Q: What does GW (G0W0@PBE) give for SrTiO3 [P4mm]?
A: The theoretical band gap Eg is 3.38 eV.
Experiment gives SrTiO3 (Pm-3m) a band gap of 3.1 eV (powder, diffuse reflectance).

Task: estimate the GW (G0W0@PBE) result for arsenopyrite FeAsS (under biaxial strain of +2% in the (100) plane).
Answer: theoretical band gap Eg 0.84 eV
When unstrained FeAsS (P21/c) is measured, the band gap is 0.78 eV.